Computed values

crystal  symmetry  system  theory  remark  volume [Å³ per atom]  experiment
GaBP<sub>2</sub>  No. 115  +1% strain applied along the [001] axis  WC  -  15.8  -
cesium sodium niobium oxide CsNaNb<sub>2</sub>O<sub>6</sub>  No. 6  -  PBEsol  doubtful: it relaxed to a cell whose proportions differ from the given one's by over 8%  15.2  -
HgTe  P3221  +1% biaxial strain in the (11-20) plane  AM05  -  28.7  unstrained HgTe (F-43m): volume = 33.85 Å³/atom (diffraction)
CsRb<sub>2</sub>InBrCl<sub>3</sub>  No. 6  -  PET-OMat-S (machine-learned potential)  -  39.8  -
cesium lithium manganese telluride CsLiMnTe<sub>2</sub>  No. 119  -  MS-B86bl  not the ground state  34.8  -
intermetallic La<sub>2</sub>AgAl<sub>7</sub>  No. 99  -  LDA  -  20.2  -
silver copper carbide AgCuC<sub>2</sub>  No. 12  -  SOGGA  -  11.2  -
intermetallic Mg<sub>3</sub>La  No. 225  -  HSE06  -  26.3  volume = 26.29 Å³/atom (diffraction)